Crystal & Symmetry & expt. & Method & B$_{0}$ [GPa] \\
\hline
LuMnO3 & P63cm & - & LAK & 180 \\
cubic indium monophosphide & F$\bar{4}$3m & bulk modulus 71.1 GPa & rev-vdW-DF2 & 62 \\
hcp lutecium & - & bulk modulus 47.6 GPa (hcp, 300 K) & r2SCAN+rVV10 & 49 \\
CuSe$_{3}$Br & Pmna & - & vdW-DF-cx, Reuss's bound, as under hydrostatic pressure & 18 \\